Calculated properties

* ordered TiSn0.5Ge0.5O4 (Cmm2, #35): GGA-PBEsol electron effective mass 1.40 m0
* Hf3P2S3 (P-62m), -4.5% biaxial strain in the (0001) plane, other dimensions held: GGA-PBE density of states within about 0.2 eV of the Fermi energy 0.173 states/eV per atom, total energy per atom referenced to zero strain 95.23 meV per atom, mean in-plane stress (negative in compression) -19.07 GPa
* ordered Ta0.75Nb0.25Ru (I4/mmm, #139), +3.6% uniaxial strain along [001], other dimensions held: GGA-PBE (remark: doubtful) total energy per atom referenced to zero strain 19.47 meV per atom
* AgAlTe2 (Amm2), at 2 GPa: PBE+D3(BJ) cell volume per atom 25 Å³/atom [experiment: AgAlTe2 (I-42d) at ambient pressure: volume = 29.31 Å³/atom (diffraction)]